formula & space group & case & functional & remark & result & measured \\
\hline
Pd$_{2}$LaGe$_{2}$ & I4/mmm, tetragonal & - & r²SCAN & - & electronic density of states near the Fermi level (within about 0.2 eV) 0.515 states/eV per atom & - \\
ZnPdMg$_{4}$ & C2/m, monoclinic & under uniaxial strain of -1% in the [010] direction & PBE & - & electronic density of states near the Fermi level (within about 0.2 eV) 0.285 states/eV per atom & - \\
Al$_{4}$YLa$_{3}$O$_{12}$ & Im$\bar{3}$m, cubic & under 12 GPa & PBEsol & - & lowest optical phonon frequency at Γ (imaginary shown as negative) -124.4 1/cm & - \\
PbSnS2 & Cm & - & GW (G0W0@PBEsol) & doubtful: the step to a band edge, which was taken from another method's bands, may not hold here & calculated band gap 0.20 eV & PbSnS2 (Pnma): optical gap 1.05 eV \\
TiK₄Se₄ & P4̄3m, cubic & - & PBEsol & - & reciprocal of the direction-averaged inverse hole effective mass 2.985 m_0; modulus of rigidity (Hill average) 9.11 GPa; Young's modulus (Voigt–Reuss–Hill average) 23.33 GPa; single-crystal elastic constant C11 35.82 GPa; single-crystal elastic constant C12 8.74 GPa & - \\
selenospinel Rh$_{2}$CuSe$_{4}$ & - & (110) biaxial strain, ε$_{∥}$ = +1%, ε$_{⊥}$ = 0 & PBEsol & - & strain energy per atom 2.510 meV atom⁻¹; mean biaxial stress (tension positive) 2.115 GPa & - \\
HgMgS$_{2}$ & R3m, rhombohedral & - & r²SCAN & - & effective mass of electrons 0.14 m_0 & - \\
α-Sr$_{3}$P$_{2}$O$_{8}$ & - & under biaxial strain of +1.6% in the (0001) plane & MACE-MPA-0 (machine-learned potential) & - & volume per atom 13.6 Å³ per atom & unstrained Sr3P2O8 (R-3m): volume 12.76 Å³/atom (300 K, diffraction) \\